Computed values

When Ag2In2TeSe3 (space group C2) is calculated with r²SCAN+rVV10, the volume is 29 Å³/atom.

Experiment gives SiO2 (P3221) a volume of 12.57 Å³/atom (diffraction). When α-quartz SiO2 (space group P3221) is calculated with PBEsol, the volume is 13 Å³/atom.

We ran r²SCAN on Ce2Ni4Al3 (space group Cmce) and found that its volume is 16 Å³/atom.

When C9 F2 K1 Sc4 Zr6 (space group R-3m) is calculated with r²SCAN+rVV10, the volume is 13 Å³/atom.

When O3 Sn2 (space group R3m) is calculated with HSE06, the volume is 14 Å³/atom.

We ran r²SCAN on Co1 Ni1 Sn3 (space group Pnma) and found that its volume is 18 Å³/atom.

We ran r²SCAN on MnAg3In2 (space group P-3m1) and found that its volume is 19 Å³/atom.

We ran r²SCAN+rVV10 on Br8 Cd1 Pb2 Zn1 (space group I-4) and found that its volume is 30 Å³/atom.

We ran r²SCAN+rVV10 on As1 Se1 Si1 (space group P21/c) and found that its volume is 25 Å³/atom.

We ran r²SCAN on Al5 Ba2 Ir7 Pt2 Zr3 (space group Amm2) and found that its volume is 18 Å³/atom.

We ran HSE06+D3 on Li2BaGeTe4 (space group I-42m) and found that its volume is 30 Å³/atom.

When Zn9C8H12Cl18 (space group C2) is calculated with r²SCAN, the volume is 19 Å³/atom.

We ran r²SCAN on N1 Sc1 Ti1 (space group C2/m) and found that its volume is 14 Å³/atom.

We ran r²SCAN+rVV10 on Ca4 Sn3 Te7 (space group R-3m) and found that its volume is 32 Å³/atom.

We ran r²SCAN on Ca2Rh2Hg (space group Immm) and found that its volume is 21 Å³/atom.

When As3 Ho2 O12 Tl1 (space group Fddd) is calculated with r²SCAN+rVV10, the volume is 13 Å³/atom.